Relaxed structures from a DFT study of vanadium (V, which isn't a vacancy) on Zr's site in ZrSiO4 (I41/amd)

They can include metastable forms and reference structures, such as a clean host or a free molecule. Learned potentials proposed many of the starting structures, and made any amorphous part.

A periodic cell (O64Si16VZr15, charge -3), relaxed in HSE06:
96
Lattice="6.6226 -6.6226 5.988 6.6226 6.6226 5.988 -6.6226 -6.6226 5.988" pbc="T T T"
O -1.218 -1.654 2.674
O 1.223 -1.651 2.678
Si 0.001 -1.66 3.741
Zr 3.321 1.669 3.739
O 3.319 -2.856 4.174
O 3.329 -0.431 4.161
O -0.005 -2.88 4.805
O 0.002 -0.445 4.82
Zr -0.001 -4.971 5.228
Si 3.338 -1.64 5.26
O -4.517 -4.976 5.655
O -2.089 -4.962 5.665
O 2.098 -4.962 5.663
O 4.525 -4.976 5.657
O 2.095 1.654 5.669
O 4.52 1.677 5.652
O 2.08 -1.645 6.295
O 4.518 -1.629 6.346
Si -3.31 -4.97 6.734
Si 3.316 -4.968 6.735
Zr -0.001 -1.653 6.742
Si 3.316 1.662 6.736
Zr 6.625 4.958 6.724
V 6.622 -1.77 6.93
O 6.64 -3.824 7.143
O 0.006 -3.747 7.125
O 6.621 0.459 7.1
O -0.001 -6.174 7.186
O 6.621 -6.228 7.174
O 6.624 2.895 7.185
O -3.3 -6.188 7.806
O 3.306 -6.186 7.806
O -3.331 -3.761 7.806
O 3.331 -3.761 7.809
O 3.302 0.461 7.821
O 3.318 2.88 7.805
Zr -3.303 -8.278 8.243
Zr 3.302 -8.275 8.243
Si 6.625 -4.997 8.232
Si 0.001 -4.934 8.236
Zr 3.355 -1.646 8.21
Si 6.619 1.627 8.204
O -1.211 -8.329 8.635
O 1.218 -8.318 8.633
O -1.215 -1.662 8.649
O 1.216 -1.656 8.65
O 5.371 -1.643 8.741
O 7.873 -1.642 8.744
O 5.408 -4.988 9.315
O 7.833 -4.988 9.322
O -1.236 -4.871 9.275
O 1.239 -4.868 9.274
O 5.407 1.638 9.302
O 7.828 1.641 9.304
Si 0.004 -8.261 9.739
Zr 3.306 -4.951 9.729
Si 0 -1.649 9.729
Zr 3.313 1.666 9.73
Zr 9.932 1.663 9.725
Si 6.622 -1.661 9.751
O 3.295 -7.049 10.148
O 3.307 -9.477 10.161
O 3.312 -2.863 10.164
O 9.933 -2.864 10.163
O 3.293 -0.414 10.166
O 9.95 -0.416 10.163
O 0.003 -6.883 10.529
O 0.008 -9.466 10.803
O -0.004 -2.857 10.819
O 6.617 -2.883 10.826
O 0.002 -0.423 10.796
O 6.625 -0.448 10.842
Zr -0.002 -11.519 11.25
Si 3.279 -8.258 11.247
Zr 0.001 -5.014 11.239
Zr 6.622 -4.967 11.231
Si 3.307 -1.641 11.224
Si 9.934 -1.642 11.222
O 2.109 -4.944 11.638
O 4.533 -4.968 11.658
O 4.536 -8.265 12.284
O 2.096 -8.244 12.329
O 2.096 -1.651 12.304
O 4.525 -1.643 12.297
O 8.717 -1.646 12.297
O 11.143 -1.649 12.305
Si 3.311 -4.963 12.724
Zr 6.623 -1.655 12.743
O 6.627 -3.754 13.136
O 6.62 -6.176 13.159
O 3.317 -6.165 13.809
O 3.304 -3.743 13.792
Zr 3.261 -8.274 14.197
Si 6.62 -4.953 14.228
O 5.399 -4.939 15.29
O 7.84 -4.938 15.292

A periodic cell (O64Si16VZr15, charge -3, net moment 4 μB), relaxed in HSE06 with forces of up to 0.19 eV/Å left:
96
Lattice="6.6226 -6.6226 5.988 6.6226 6.6226 5.988 -6.6226 -6.6226 5.988" pbc="T T T"
O -1.226 -1.651 2.676
O 1.214 -1.645 2.667
Si -0.002 -1.647 3.735
Zr 3.318 1.664 3.73
O 3.321 -2.795 4.144
O 3.314 -0.395 4.173
O -0.007 -2.856 4.815
O 0.001 -0.426 4.799
Zr 0.012 -4.957 5.22
Si 3.328 -1.622 5.252
O -4.522 -4.968 5.656
O -2.089 -4.957 5.671
O 2.071 -4.959 5.705
O 4.533 -4.971 5.69
O 2.09 1.661 5.668
O 4.519 1.672 5.655
O 2.069 -1.633 6.296
O 4.492 -1.633 6.355
Si -3.315 -4.959 6.734
Si 3.311 -4.96 6.741
Zr -0.003 -1.651 6.737
Si 3.313 1.663 6.734
Zr 6.625 4.972 6.72
O 6.626 -3.78 7.124
O -0.002 -3.735 7.147
V 6.625 -1.649 7.052
O 6.608 0.489 7.127
O -0.003 -6.167 7.164
O 6.622 -6.217 7.188
O 6.606 2.909 7.175
O -3.319 -6.181 7.802
O 3.318 -6.181 7.816
O -3.307 -3.747 7.811
O 3.308 -3.75 7.824
O 3.313 0.454 7.809
O 3.311 2.885 7.802
Zr 3.304 -8.273 8.239
Si 6.622 -4.958 8.211
Si 0.002 -4.946 8.229
Zr 3.353 -1.644 8.207
Si 6.597 1.664 8.222
Zr -3.301 -8.284 8.253
O -1.208 -8.251 8.616
O 1.221 -8.254 8.621
O -1.209 -1.656 8.641
O 1.222 -1.647 8.65
O 5.347 -1.652 8.79
O 7.89 -1.66 8.786
O 5.407 -4.953 9.305
O 7.83 -4.952 9.311
O -1.225 -4.924 9.284
O 1.234 -4.924 9.278
O 5.374 1.666 9.305
O 7.771 1.669 9.33
Si 0.003 -8.27 9.728
Zr 3.305 -4.958 9.727
Si 0.002 -1.654 9.73
Zr 3.304 1.659 9.739
Zr 9.94 1.657 9.729
Si 6.621 -1.65 9.774
O 3.299 -9.475 10.145
O 9.967 -0.494 10.149
O 3.305 -7.051 10.155
O 3.293 -2.877 10.17
O 9.951 -2.912 10.177
O 3.294 -0.436 10.162
O 0.011 -9.592 10.608
O 0.001 -6.97 10.644
O 0 -2.877 10.799
O 6.622 -2.872 10.847
O 0.009 -0.447 10.817
O 6.617 -0.436 10.854
Zr -0.015 -11.52 11.216
Si 3.292 -8.268 11.246
Zr -0.001 -5.035 11.238
Zr 6.626 -4.96 11.222
Si 3.306 -1.652 11.23
Si 9.944 -1.676 11.226
O 4.535 -4.961 11.641
O 2.105 -4.95 11.629
O 2.122 -8.273 12.337
O 4.555 -8.27 12.275
O 8.722 -1.663 12.3
O 11.147 -1.667 12.32
O 2.095 -1.648 12.308
O 4.53 -1.647 12.293
Si 3.312 -4.957 12.715
Zr 6.622 -1.645 12.746
O 6.641 -6.178 13.109
O 6.637 -3.755 13.154
O 3.315 -6.181 13.764
O 3.313 -3.721 13.755
Zr 3.271 -8.253 14.211
Si 6.648 -4.984 14.221
O 5.456 -5.045 15.281
O 7.89 -5.021 15.255

A periodic cell (O64Si16VZr15, charge -3, net moment 4 μB), relaxed in HSE06 with forces of up to 0.19 eV/Å left:
96
Lattice="6.6226 -6.6226 5.988 6.6226 6.6226 5.988 -6.6226 -6.6226 5.988" pbc="T T T"
O -1.221 -1.654 2.67
O 1.222 -1.654 2.671
Si 0 -1.656 3.733
Zr 3.317 1.657 3.737
O 3.316 -2.858 4.157
O 3.316 -0.441 4.161
O 0.001 -2.872 4.804
O 0.001 -0.438 4.803
Zr -0.001 -4.966 5.223
Si 3.329 -1.653 5.252
O -4.523 -4.977 5.662
O -2.085 -4.964 5.676
O 2.087 -4.964 5.674
O 4.523 -4.977 5.659
O 2.089 1.653 5.666
O 4.52 1.665 5.652
O 2.067 -1.655 6.288
O 4.495 -1.655 6.35
Si -3.312 -4.968 6.733
Si 3.313 -4.968 6.733
Zr 0 -1.657 6.734
Si 3.313 1.656 6.731
Zr 6.623 4.965 6.72
V 6.624 -1.656 7.048
O 6.623 -3.788 7.127
O 0 -3.749 7.139
O 6.624 0.478 7.124
O 0 -6.175 7.167
O 6.623 -6.218 7.181
O 6.624 2.903 7.181
O -3.314 -6.19 7.801
O 3.315 -6.19 7.799
O -3.312 -3.757 7.809
O 3.312 -3.757 7.808
O 3.311 0.442 7.799
O 3.315 2.88 7.793
Zr -3.301 -8.281 8.245
Zr 3.302 -8.282 8.248
Si 0 -4.952 8.234
Si 6.624 -4.967 8.217
Zr 3.346 -1.652 8.213
Si 6.624 1.653 8.22
O -1.216 -8.277 8.622
O 1.215 -8.277 8.621
O -1.214 -1.658 8.646
O 1.214 -1.658 8.645
O 5.354 -1.658 8.784
O 7.893 -1.658 8.784
O 5.415 -4.966 9.311
O 7.833 -4.966 9.31
O -1.229 -4.918 9.282
O 1.227 -4.918 9.282
O 5.419 1.651 9.312
O 7.832 1.652 9.312
Si 0 -8.278 9.729
Zr 3.305 -4.965 9.726
Si 0 -1.657 9.73
Zr 3.306 1.651 9.728
Zr 9.94 1.651 9.727
Si 6.623 -1.656 9.772
O 3.307 -9.479 10.145
O 3.307 -7.062 10.149
O 3.291 -2.883 10.16
O 9.955 -2.883 10.16
O 3.289 -0.447 10.158
O 9.956 -0.445 10.158
O 0 -9.589 10.63
O 0 -6.964 10.627
O 0 -2.875 10.805
O 6.623 -2.876 10.845
O 0 -0.444 10.809
O 6.624 -0.442 10.85
Zr 0.002 -11.523 11.223
Si 3.294 -8.275 11.239
Zr 0.001 -5.034 11.23
Zr 6.623 -4.97 11.219
Si 3.304 -1.661 11.219
Si 9.941 -1.661 11.219
O 2.103 -4.958 11.642
O 4.534 -4.97 11.655
O 2.129 -8.277 12.339
O 4.556 -8.277 12.276
O 2.1 -1.661 12.31
O 4.524 -1.661 12.293
O 8.722 -1.66 12.293
O 11.146 -1.66 12.309
Si 3.311 -4.967 12.719
Zr 6.622 -1.658 12.747
O 6.622 -6.186 13.123
O 6.622 -3.763 13.153
O 3.312 -6.18 13.789
O 3.309 -3.744 13.783
Zr 3.278 -8.276 14.198
Si 6.622 -4.985 14.223
O 5.397 -5.02 15.271
O 7.845 -5.021 15.271

A periodic cell (O64Si16VZr15, charge +1), relaxed in DD-RSH-CAM with forces of up to 0.10 eV/Å left:
96
Lattice="6.6226 -6.6226 5.988 6.6226 6.6226 5.988 -6.6226 -6.6226 5.988" pbc="T T T"
O -1.202 -1.656 2.656
O 1.203 -1.656 2.656
Si 0 -1.657 3.742
Zr 3.312 1.655 3.742
O 3.362 -2.865 4.173
O 3.362 -0.448 4.173
O 0 -2.859 4.828
O 0 -0.454 4.828
Zr -0.001 -4.98 5.229
Si 3.426 -1.657 5.245
O -4.524 -4.962 5.662
O -2.104 -4.967 5.654
O 2.104 -4.967 5.654
O 4.524 -4.962 5.662
O 4.525 1.648 5.662
O 2.105 1.654 5.654
O 2.224 -1.657 6.337
O 4.705 -1.657 6.298
Si -3.312 -4.967 6.736
Si 3.312 -4.967 6.735
Zr 0 -1.657 6.733
V 6.624 -1.653 6.735
Si 3.312 1.654 6.736
Zr 6.623 4.967 6.738
O 0.001 -6.178 7.144
O 6.623 -6.057 7.135
O 6.623 2.742 7.134
O 0 -3.754 7.156
O 6.623 -3.577 7.172
O 6.623 0.26 7.173
O -3.312 -6.175 7.818
O 3.313 -6.175 7.817
O -3.317 -3.755 7.81
O 3.318 -3.755 7.809
O 3.317 0.441 7.809
O 3.312 2.862 7.817
Zr -3.298 -8.279 8.242
Zr 3.299 -8.279 8.242
Si 0 -4.97 8.225
Si 6.623 -4.854 8.226
Zr 3.317 -1.657 8.242
Si 6.623 1.541 8.226
O 5.461 -1.657 8.543
O 7.784 -1.657 8.542
O -1.205 -1.656 8.644
O 1.206 -1.656 8.644
O -1.199 -8.279 8.69
O 1.2 -8.279 8.69
O -1.202 -4.984 9.312
O 1.202 -4.984 9.312
O 5.415 -4.917 9.299
O 7.831 -4.918 9.299
O 5.415 1.604 9.298
O 7.831 1.604 9.299
Zr 3.311 -4.968 9.73
Si 0 -1.656 9.73
Si 6.623 -1.657 9.684
Zr 3.311 1.654 9.73
Zr 9.935 1.654 9.729
Si 0.001 -8.279 9.776
O 3.327 -2.859 10.148
O 9.918 -2.859 10.148
O 3.327 -0.455 10.148
O 9.918 -0.455 10.148
O 3.261 -9.487 10.161
O 3.262 -7.071 10.161
O 0 -2.862 10.816
O 6.623 -2.856 10.769
O 0 -0.451 10.816
O 6.623 -0.457 10.77
O 0 -9.441 10.917
O 0 -7.118 10.918
Zr 0.001 -11.585 11.218
Si 3.197 -8.279 11.233
Zr 0 -4.971 11.218
Zr 6.623 -4.956 11.218
Si 3.314 -1.656 11.235
Si 9.932 -1.657 11.235
O 4.519 -4.969 11.642
O 2.098 -4.974 11.65
O 1.918 -8.279 12.286
O 4.399 -8.279 12.325
O 2.097 -1.656 12.304
O 4.523 -1.657 12.316
O 8.723 -1.656 12.316
O 11.148 -1.656 12.304
Si 3.311 -4.969 12.724
Zr 6.623 -1.656 12.724
O 6.623 -6.182 13.144
O 6.623 -3.757 13.132
O 3.305 -6.181 13.797
O 3.311 -3.761 13.805
Zr 3.307 -8.279 14.23
Si 6.623 -4.965 14.213
O 5.421 -4.952 15.3
O 7.825 -4.952 15.299

A periodic cell (O64Si16VZr15, net moment 1 μB), relaxed in DD-RSH-CAM with forces of up to 0.19 eV/Å left:
96
Lattice="6.6226 -6.6226 5.988 6.6226 6.6226 5.988 -6.6226 -6.6226 5.988" pbc="T T T"
O -1.206 -1.655 2.659
O 1.207 -1.655 2.661
Si 0 -1.654 3.742
Zr 3.313 1.66 3.742
O 3.333 -2.86 4.167
O 3.333 -0.446 4.166
O 0 -2.859 4.824
O 0 -0.447 4.822
Zr 0 -4.97 5.224
Si 3.372 -1.653 5.249
O -4.514 -4.971 5.66
O -2.098 -4.967 5.658
O 2.099 -4.967 5.658
O 4.514 -4.971 5.659
O 2.098 1.66 5.657
O 4.515 1.663 5.66
O 2.153 -1.653 6.323
O 4.596 -1.652 6.315
Si -3.307 -4.969 6.736
Si 3.308 -4.969 6.735
Zr -0.001 -1.65 6.741
V 6.624 -1.656 6.736
Si 3.307 1.662 6.735
Zr 6.624 4.97 6.731
O 0.001 -6.178 7.147
O 6.623 -6.122 7.148
O 6.622 2.813 7.147
O 0.001 -3.759 7.163
O 6.623 -3.681 7.158
O 6.622 0.37 7.159
O -3.308 -6.177 7.814
O 3.309 -6.177 7.814
O -3.305 -3.762 7.812
O 3.305 -3.762 7.812
O 3.306 0.455 7.812
O 3.309 2.87 7.813
Zr -3.306 -8.277 8.239
Zr 3.307 -8.276 8.245
Si 0 -4.974 8.234
Si 6.623 -4.905 8.224
Zr 3.334 -1.654 8.213
Si 6.623 1.595 8.223
O 1.21 -1.653 8.649
O 5.453 -1.654 8.553
O 7.792 -1.654 8.551
O -1.2 -8.274 8.692
O 1.2 -8.274 8.691
O -1.21 -1.654 8.65
O -1.204 -4.989 9.316
O 1.205 -4.989 9.316
O 5.415 -4.943 9.304
O 7.831 -4.944 9.305
O 5.413 1.638 9.303
O 7.831 1.638 9.303
Zr 3.312 -4.963 9.732
Si 0 -1.653 9.729
Si 6.623 -1.654 9.678
Zr 3.309 1.657 9.73
Zr 9.935 1.657 9.728
Si 0 -8.275 9.783
O 3.336 -2.857 10.143
O 9.909 -2.857 10.143
O 3.337 -0.449 10.143
O 9.908 -0.449 10.144
O 3.29 -9.484 10.156
O 3.29 -7.067 10.155
O 0 -2.863 10.809
O 6.624 -2.854 10.768
O 6.624 -0.452 10.766
O 0 -0.444 10.81
O 0 -9.446 10.905
O 0 -7.105 10.908
Zr 0.001 -11.564 11.247
Si 3.252 -8.275 11.235
Zr 0.001 -4.985 11.244
Zr 6.62 -4.959 11.219
Si 3.321 -1.653 11.226
Si 9.924 -1.653 11.226
O 2.107 -4.959 11.649
O 4.524 -4.962 11.646
O 2.027 -8.275 12.302
O 4.469 -8.276 12.311
O 2.105 -1.653 12.295
O 4.528 -1.653 12.31
O 8.72 -1.653 12.312
O 11.139 -1.653 12.296
Si 3.316 -4.96 12.724
Zr 6.622 -1.654 12.722
O 6.623 -3.748 13.138
O 6.623 -6.169 13.152
O 3.317 -6.168 13.8
O 3.314 -3.752 13.802
Zr 3.289 -8.275 14.2
Si 6.623 -4.955 14.222
O 5.418 -4.94 15.305
O 7.827 -4.94 15.304

A periodic cell (O64Si16VZr15, charge -1, net moment 2 μB), relaxed in DD-RSH-CAM:
96
Lattice="6.6226 -6.6226 5.988 6.6226 6.6226 5.988 -6.6226 -6.6226 5.988" pbc="T T T"
O -1.213 -1.657 2.669
O 1.214 -1.657 2.67
Si 0 -1.651 3.738
Zr 3.309 1.653 3.74
O 3.339 -2.863 4.164
O 3.328 -0.45 4.172
O 0 -2.853 4.826
O 0 -0.439 4.809
Zr -0.001 -4.961 5.241
Si 3.36 -1.66 5.257
O -4.508 -4.98 5.652
O -2.097 -4.966 5.666
O 2.098 -4.966 5.665
O 4.508 -4.981 5.651
O 2.102 1.655 5.658
O 4.517 1.661 5.657
O 2.125 -1.659 6.313
O 4.552 -1.669 6.342
Si -3.31 -4.972 6.735
Si 3.311 -4.972 6.735
Zr -0.001 -1.651 6.739
Si 3.311 1.656 6.734
Zr 6.624 4.979 6.721
V 6.624 -1.536 6.891
O 0.001 -6.166 7.149
O 6.623 -3.728 7.122
O 6.622 -6.167 7.17
O 0 -3.756 7.169
O 6.622 0.469 7.163
O 6.623 2.876 7.159
O -3.316 -6.181 7.813
O 3.316 -6.181 7.813
O -3.304 -3.77 7.817
O 3.305 -3.77 7.816
O 3.325 0.449 7.807
O 3.306 2.865 7.81
Zr -3.3 -8.279 8.239
Zr 3.3 -8.279 8.242
Si 0 -4.972 8.239
Si 6.623 -4.919 8.206
Zr 3.343 -1.659 8.212
Si 6.623 1.67 8.237
O -1.205 -8.239 8.642
O 1.206 -8.24 8.641
O -1.209 -1.655 8.646
O 1.209 -1.655 8.645
O 5.415 -1.628 8.671
O 7.83 -1.626 8.671
O -1.209 -4.994 9.312
O 1.21 -4.993 9.312
O 5.418 -4.941 9.303
O 7.828 -4.941 9.303
O 5.414 1.671 9.316
O 7.832 1.671 9.317
Si 0 -8.306 9.744
Zr 3.314 -4.969 9.731
Si 0 -1.665 9.728
Si 6.623 -1.641 9.739
Zr 3.299 1.649 9.73
Zr 9.947 1.649 9.727
O 3.285 -9.486 10.152
O 3.295 -7.072 10.16
O 3.317 -2.869 10.15
O 9.929 -2.869 10.15
O 3.322 -0.449 10.151
O 9.924 -0.449 10.151
O -0.001 -9.642 10.595
O 0 -2.883 10.797
O 6.624 -2.853 10.814
O 0 -0.464 10.815
O 6.623 -0.435 10.819
O 0 -7.135 10.859
Zr 0.001 -11.545 11.228
Si 3.263 -8.283 11.244
Zr 0.002 -5.022 11.242
Zr 6.622 -4.958 11.216
Si 3.313 -1.658 11.223
Si 9.933 -1.658 11.223
O 2.107 -4.962 11.646
O 4.522 -4.968 11.647
O 2.071 -8.292 12.329
O 4.498 -8.282 12.301
O 2.107 -1.658 12.301
O 4.521 -1.658 12.301
O 8.725 -1.658 12.302
O 11.139 -1.658 12.301
Si 3.312 -4.966 12.723
Zr 6.622 -1.649 12.74
O 6.624 -6.178 13.116
O 6.623 -3.76 13.157
O 3.298 -6.174 13.795
O 3.318 -3.756 13.798
Zr 3.281 -8.281 14.198
Si 6.623 -4.987 14.217
O 5.397 -5.033 15.265
O 7.849 -5.033 15.265

A periodic cell (O64Si16VZr15, charge -2, net moment 3 μB), relaxed in DD-RSH-CAM:
96
Lattice="6.6226 -6.6226 5.988 6.6226 6.6226 5.988 -6.6226 -6.6226 5.988" pbc="T T T"
O -1.216 -1.658 2.672
O 1.216 -1.658 2.672
Si 0 -1.657 3.734
Zr 3.319 1.659 3.74
O 3.311 -2.864 4.155
O 3.311 -0.449 4.155
O 0 -2.87 4.804
O 0 -0.444 4.802
Zr 0.001 -4.966 5.238
Si 3.312 -1.656 5.246
O -4.508 -4.973 5.649
O 4.51 -4.973 5.65
O -2.099 -4.964 5.665
O 2.099 -4.965 5.665
O 2.099 1.651 5.665
O 4.509 1.66 5.65
O 2.061 -1.656 6.281
O 4.464 -1.656 6.348
Si -3.312 -4.968 6.733
Si 3.313 -4.968 6.733
Zr 0.001 -1.655 6.739
Si 3.313 1.654 6.733
Zr 6.623 4.967 6.716
V 6.627 -1.656 7.034
O 0 -3.758 7.143
O 6.624 -3.81 7.132
O 6.624 0.497 7.132
O 0 -6.166 7.166
O 6.623 -6.218 7.188
O 6.623 2.904 7.186
O -3.315 -6.179 7.804
O 3.315 -6.179 7.803
O -3.31 -3.768 7.814
O 3.31 -3.768 7.813
O 3.311 0.455 7.814
O 3.315 2.866 7.804
Zr -3.306 -8.279 8.232
Zr 3.306 -8.279 8.232
Si 0 -4.954 8.236
Si 6.623 -4.977 8.223
Zr 3.352 -1.657 8.199
Si 6.623 1.664 8.223
O -1.211 -8.278 8.616
O 1.211 -8.278 8.616
O -1.211 -1.656 8.648
O 1.212 -1.656 8.648
O 5.36 -1.657 8.788
O 7.885 -1.657 8.788
O 5.416 -4.968 9.314
O 7.831 -4.969 9.314
O -1.225 -4.926 9.282
O 1.226 -4.927 9.283
O 5.416 1.656 9.314
O 7.83 1.656 9.314
Si 0 -8.279 9.722
Zr 3.306 -4.963 9.726
Si 0 -1.657 9.729
Zr 3.304 1.65 9.727
Zr 9.941 1.65 9.729
Si 6.623 -1.657 9.776
O 3.312 -9.486 10.143
O 3.312 -7.072 10.144
O 3.293 -2.874 10.16
O 9.953 -2.875 10.16
O 3.294 -0.439 10.16
O 9.953 -0.438 10.16
O 0 -9.587 10.621
O 0 -6.973 10.625
O 0 -2.868 10.803
O 0 -0.445 10.804
O 6.623 -2.87 10.852
O 6.623 -0.443 10.851
Zr 0 -11.516 11.24
Si 3.311 -8.279 11.235
Zr -0.001 -5.043 11.237
Zr 6.622 -4.971 11.226
Si 3.306 -1.657 11.219
Si 9.939 -1.656 11.219
O 2.114 -4.963 11.637
O 4.523 -4.972 11.653
O 2.159 -8.279 12.336
O 4.561 -8.279 12.27
O 2.107 -1.657 12.305
O 4.516 -1.656 12.292
O 8.73 -1.657 12.292
O 11.138 -1.657 12.305
Si 3.31 -4.968 12.721
Zr 6.623 -1.656 12.743
O 6.623 -6.177 13.13
O 6.623 -3.769 13.155
O 3.311 -6.167 13.802
O 3.308 -3.757 13.792
Zr 3.272 -8.279 14.189
Si 6.623 -4.981 14.224
O 5.397 -5.011 15.271
O 7.848 -5.011 15.271

A periodic cell (O64Si16VZr15, charge -3), relaxed in DD-RSH-CAM with forces of up to 0.12 eV/Å left:
96
Lattice="6.6226 -6.6226 5.988 6.6226 6.6226 5.988 -6.6226 -6.6226 5.988" pbc="T T T"
O -1.218 -1.655 2.68
O 1.213 -1.656 2.675
Si 0.001 -1.657 3.74
Zr 3.321 1.672 3.738
O 3.311 -2.847 4.166
O 3.317 -0.436 4.155
O 0.007 -2.868 4.804
O 0.002 -0.447 4.814
Zr 0.001 -4.966 5.231
Si 3.325 -1.637 5.253
O -4.519 -4.971 5.662
O -2.106 -4.965 5.662
O 2.099 -4.966 5.667
O 4.51 -4.975 5.654
O 2.099 1.657 5.671
O 4.508 1.672 5.652
O 2.075 -1.643 6.285
O 4.487 -1.621 6.345
Si -3.314 -4.969 6.734
Si 3.313 -4.971 6.734
Zr 0.003 -1.65 6.748
Si 3.314 1.661 6.736
Zr 6.623 4.961 6.718
V 6.626 -1.777 6.928
O -0.004 -3.754 7.132
O 6.603 -3.847 7.14
O 6.624 0.491 7.106
O 0.001 -6.166 7.184
O 6.624 -6.233 7.19
O 6.62 2.906 7.193
O -3.307 -6.182 7.802
O 3.306 -6.184 7.802
O -3.32 -3.773 7.812
O 3.322 -3.773 7.81
O 3.309 0.469 7.823
O 3.317 2.875 7.802
Zr -3.306 -8.272 8.24
Zr 3.306 -8.275 8.241
Si 6.62 -5 8.236
Si -0.001 -4.938 8.238
Zr 3.368 -1.656 8.207
Si 6.624 1.645 8.21
O -1.209 -8.306 8.626
O 1.203 -8.313 8.628
O 1.21 -1.661 8.65
O -1.209 -1.657 8.653
O 5.365 -1.644 8.768
O 7.877 -1.635 8.755
O 5.418 -4.982 9.324
O 7.833 -4.98 9.313
O -1.231 -4.881 9.275
O 1.229 -4.886 9.276
O 5.423 1.656 9.308
O 7.83 1.652 9.302
Si -0.003 -8.263 9.733
Zr 3.302 -4.954 9.728
Si 6.626 -1.656 9.749
Si 0.002 -1.65 9.728
Zr 3.31 1.658 9.73
Zr 9.936 1.659 9.733
O 3.305 -7.061 10.147
O 3.311 -9.47 10.154
O 3.302 -2.86 10.167
O 9.94 -2.859 10.166
O 3.292 -0.424 10.168
O 9.952 -0.423 10.17
O -0.003 -6.906 10.548
O -0.009 -9.483 10.763
O 0.005 -2.852 10.814
O 6.632 -2.866 10.834
O 6.625 -0.451 10.842
O 0.002 -0.43 10.794
Zr -0.001 -11.512 11.25
Si 3.305 -8.264 11.242
Zr -0.002 -5.023 11.24
Zr 6.622 -4.962 11.227
Si 3.31 -1.644 11.223
Si 9.938 -1.643 11.224
O 2.112 -4.951 11.643
O 4.52 -4.965 11.657
O 2.146 -8.254 12.337
O 4.559 -8.268 12.27
O 11.142 -1.65 12.303
O 2.11 -1.647 12.307
O 4.522 -1.647 12.294
O 8.731 -1.644 12.3
Si 3.309 -4.96 12.725
Zr 6.624 -1.651 12.736
O 6.619 -3.759 13.143
O 6.625 -6.166 13.154
O 3.319 -6.154 13.809
O 3.307 -3.747 13.792
Zr 3.261 -8.273 14.196
Si 6.622 -4.956 14.227
O 5.409 -4.951 15.288
O 7.836 -4.948 15.287

A periodic cell (O64Si16VZr15, charge -3, net moment 4 μB), relaxed in DD-RSH-CAM with forces of up to 0.17 eV/Å left:
96
Lattice="6.6226 -6.6226 5.988 6.6226 6.6226 5.988 -6.6226 -6.6226 5.988" pbc="T T T"
O -1.206 -1.65 2.666
O 1.221 -1.657 2.677
Si 0.002 -1.655 3.735
Zr 3.319 1.661 3.739
O 3.314 -2.859 4.157
O 3.313 -0.448 4.162
O 0.007 -2.861 4.808
O -0.001 -0.439 4.796
Zr -0.017 -4.965 5.22
Si 3.314 -1.655 5.253
O 2.097 1.652 5.649
O 4.511 1.66 5.636
O -4.526 -4.977 5.697
O -2.076 -4.965 5.712
O 2.095 -4.964 5.668
O 4.514 -4.975 5.653
O 2.056 -1.657 6.276
O 4.467 -1.661 6.35
Si -3.31 -4.968 6.743
Si 3.314 -4.967 6.732
Zr 0.003 -1.659 6.739
Si 3.312 1.656 6.723
Zr 6.62 4.968 6.717
V 6.619 -1.658 7.03
O 0.003 -3.753 7.144
O 6.619 -3.806 7.132
O 6.643 0.498 7.123
O 0.004 -6.172 7.17
O 6.622 -6.224 7.193
O 6.646 2.906 7.178
O -3.314 -6.181 7.819
O 3.316 -6.183 7.799
O -3.308 -3.765 7.826
O 3.308 -3.763 7.809
O 3.304 0.438 7.768
O 3.315 2.888 7.756
Zr -3.307 -8.281 8.235
Si 0 -4.954 8.228
Si 6.624 -4.976 8.218
Zr 3.352 -1.636 8.224
Si 6.66 1.665 8.22
Zr 3.307 -8.298 8.25
O -1.216 -8.277 8.617
O 1.205 -8.276 8.612
O 1.201 -1.667 8.642
O -1.216 -1.657 8.653
O 5.369 -1.669 8.784
O 7.886 -1.656 8.79
O 5.42 -4.966 9.313
O 7.832 -4.966 9.308
O -1.225 -4.926 9.276
O 1.22 -4.927 9.281
O 5.504 1.659 9.331
O 7.883 1.656 9.295
Si -0.002 -8.278 9.719
Zr 3.304 -4.962 9.713
Si -0.002 -1.659 9.729
Zr 3.306 1.65 9.728
Zr 9.942 1.651 9.742
Si 6.624 -1.659 9.779
O 3.317 -9.399 10.126
O 3.277 -0.525 10.142
O 3.314 -7.019 10.162
O 3.297 -2.925 10.183
O 9.951 -2.875 10.169
O 9.951 -0.442 10.163
O -0.014 -9.574 10.632
O 0.002 -6.972 10.62
O 0.001 -2.875 10.798
O 6.624 -2.875 10.849
O -0.009 -0.455 10.809
O 6.627 -0.449 10.855
Zr 0.022 -11.514 11.216
Si 3.314 -8.242 11.237
Zr 0.002 -5.046 11.234
Zr 6.621 -4.972 11.222
Si 3.302 -1.691 11.223
Si 9.939 -1.657 11.227
O 2.112 -4.962 11.642
O 4.526 -4.971 11.657
O 2.164 -8.258 12.346
O 4.564 -8.257 12.278
O 2.106 -1.678 12.318
O 4.514 -1.674 12.3
O 8.723 -1.652 12.289
O 11.144 -1.653 12.303
Si 3.311 -4.968 12.721
Zr 6.624 -1.655 12.742
O 6.601 -6.179 13.117
O 6.605 -3.772 13.145
O 3.315 -6.169 13.799
O 3.309 -3.754 13.788
Zr 3.27 -8.277 14.195
Si 6.589 -4.986 14.218
O 5.349 -5.004 15.25
O 7.761 -5.028 15.288
